First-principles data

Formula  Space group  Case  Theory  Remark  Calculated E_gap [eV]  observed
Ga5P2As3  No. 160  -3% equibiaxial strain in (0001)  PBE  -  0.60  unstrained GaAs0.6P0.4 (alloy, F-43m): band gap 1.91 eV (300 K)
MoW3S8  No. 44  -1.2% strain applied along the [001] axis  GFN1-xTB (tight binding)  -  1.78  Mo0.25W0.75S2 (alloy, P63/mmc): optical gap 1.9 eV (1 layer, reflectance contrast at room temperature)
Cd4HgSe5  No. 156  -  LDA  -  0.00  -
Pt2InBi  No. 31  -  r2SCAN  -  0.00  -
rutile ZnF2  P42/mnm  -0.8% uniaxial strain along [100]  PBEsol  -  3.35  unstrained ZnF2 (P42/mnm): band gap 7.0 eV
SbBr3  No. 148  -  MS2  -  2.46  -
InGaAlP3  No. 156  at the lattice parameters of InGaAlAs3  revTPSS  -  0.70  -
TiMoIr3Co3  P-4m2  -  LAK  -  0.00  -
Zr2N2O  P21/m  +3% biaxial strain in the (001) plane  PBE  -  1.19  -
InGaO3  R-3  +1.6% biaxial strain in the (0001) plane  GW (G₀W₀@PBE)  -  2.76  unstrained InGaO3 (β-Ga2O3 type, C2/m): band gap 3.3 eV (approximate)
TiSiO4  P2  -  LDA+U  -  3.86  -
In2AlP2As  Imm2  -3% uniaxial strain along [010]  LDA (VWN)  -  0.79  -
ZrTiV2Co4Si4  No. 6  -2% equibiaxial strain in (001)  PBEsol  -  0.00  -
ThPdSn  No. 216  at the lattice parameters of ThNiSn  HSE06  -  0.63  -
Sn2ZnH6  I4/mmm  -  HSE06  -  0.00  -
Y3Sc2BN6  P3m1  -  PBE  -  0.15  -
Mg2SSe  P3m1  at 2 GPa  BLYP  -  2.98  -
Sn2SiGeO8  No. 1  -  PBE0  -  5.04  -
BiSbSeTe2  No. 8  -  PBE+D3(BJ)  doubtful: the gap is so narrow that the bands may be crossed or inverted  0.12  -
Hg2Zn3S3Se2  No. 160  -  LDA  -  0.00  -
tetragonal GeO2  -  +1.6% equibiaxial strain in (001)  r2SCAN  -  2.51  unstrained GeO2 (rutile, P42/mnm): optical gap 5.35 eV (direct-allowed transition)
Fe2Co3Ni3  No. 47  +4.5% equibiaxial strain in (001)  PBEsol  -  0.00  -
GeSc2Se2Te2  No. 119  +2% equibiaxial strain in (001)  PBE  -  0.52  -
Hf5Nb3C8  P4/mmm  +0.75% biaxial strain in the (100) plane  PBEsol  -  0.00  -
InB3P4  No. 215  +1.6% strain applied along the [111] axis  WC  -  0.00  -
Sr2HfSnO6  No. 123  at a pressure of 5 GPa  HSE06@PBE  -  4.85  -
3C-SiC  F-43m  -2.4% uniaxial strain along [001]  PBE0  -  2.72  unstrained SiC (β (cubic, 3C), F-43m): band gap 2.3 eV
Al4PAs3  No. 25  -  HSE06@PBE  -  1.96  -
CsTlTiCl6  P3m1  -  r2SCAN  -  2.44  -
TaVSe5  No. 107  at a pressure of 6 GPa  PBE  -  0.00  -
Sn2SSe  No. 31  at a pressure of 1.5 GPa  GLLB-SC  -  1.19  -
ZnSe  No. 186  at the lattice parameters of ZnS  HSE06@PBE  -  2.95  unstrained ZnSe (wurtzite, P63mc): band gap 2.8 eV (300 K, direct)